Calculated properties

compound & space group & system & measured & method & remark & result \\
\hline
SbB$_{2}$N$_{3}$ & #194 & - & - & rev-vdW-DF2 & - & volume 11.7 Å³/atom \\
Pd7Cu3 & C2 & - & - & PET-OMat-S (machine-learned potential) & - & bulk modulus 154 GPa \\
SbBN$_{2}$ & #187 & - & - & rev-vdW-DF2 & - & density 5.487 g/cm³; mean distance to the nearest neighbour 1.938 Å; lattice constant a 3.357 Å; lattice constant c 4.979 Å; mean distance from the Sb site to its 3 nearest neighbours 1.938 Å \\
α-quartz SiO2 & P3221 & -1% biaxial strain in the (0001) plane & unstrained SiO2 (P3221): highest zone-centre phonon 1157 cm⁻¹ (1.5 K, infrared reflectivity fit) & DFT (PBE) & without LO-TO splitting & highest zone-center phonon frequency 1134 cm-1 \\